DFT results

At the SevenNet-l3i5 (machine-learned potential) level, tetragonal BaTiO3 (P4mm) (+2.4% uniaxial strain along [110]) shows an atomic volume of 13.5 Å3/atom. Measurements on unstrained BaTiO3 (P4mm) find a volume of 12.85 Å³/atom (diffraction). At the r²SCAN level, monoclinic ZrO2 (P21/c) shows an atomic volume of 11.8 Å3/atom. In the lab, it shows a volume of 11.70 Å³/atom (diffraction). According to PBEsol, Al6N3P2As (P3m1) has an atomic volume of 15.3 Å3/atom. According to r²SCAN, In (Pm-3m) has an atomic volume of 28.1 Å3/atom. In experiments on In (I4/mmm), the volume is 25.49 Å³/atom (diffraction). According to PBE, B3 MgO has an atomic volume of 12.3 Å3/atom. In the lab, MgO (Fm-3m) shows a volume of 9.34 Å³/atom (300 K, diffraction). According to PET-OMAD-S (machine-learned potential), ordered Cd0.2Zn0.8Se (I-4m2, #119) (-3% biaxial strain in the (100) plane) has an atomic volume of 22.7 Å3/atom. According to r²SCAN, rutile NiF2 (P42/mnm, #136) (-0.8% biaxial strain in the (001) plane) has an atomic volume of 10.9 Å3/atom. Measurements on unstrained NiF2 (P42/mnm) find a volume of 11.11 Å³/atom (diffraction). According to SevenNet-l3i5 (machine-learned potential), Pb2ZrSnO6 (Pmm2, #25) has an atomic volume of 14.7 Å3/atom. At the PBE level, RbO4I (F-43m, #216) (at 3 GPa) shows an atomic volume of 21.8 Å3/atom. In the lab, RbO4I (I41/a) at ambient pressure shows a volume of 19.04 Å³/atom (diffraction). At the PBEsol level, Ta5VC6 (C2/m, #12) shows an atomic volume of 10.7 Å3/atom. According to PBE, TaO2F (P42/mmc, #131) (+3% biaxial strain in the (001) plane) has an atomic volume of 16.2 Å3/atom. At the PBE level, HfWO4 (P21, #4) (+3% biaxial strain in the (001) plane) shows an atomic volume of 11.4 Å3/atom. According to PET-OMat-S+D3(BJ) (machine-learned potential), CsReN2F2 (C2/c, #15) (-2% uniaxial strain along [100]) (remark: doubtful: it relaxed to a cell whose proportions differ from the given one's by over 8%) has an atomic volume of 19.3 Å3/atom. According to PBEsol, NbReGe2Si2 (Cm, #8) (+0.5% biaxial strain in the (001) plane) has an atomic volume of 14.5 Å3/atom. At the SevenNet-0 (machine-learned potential) level, Cu2InAlO4 (P-3m1, #164) shows an atomic volume of 12.2 Å3/atom. At the PBEsol+SOC level, half-Heusler MgAuSn shows an atomic volume of 21.9 Å3/atom. As measured, MgAuSn (F-43m) has a volume of 21.95 Å³/atom (diffraction).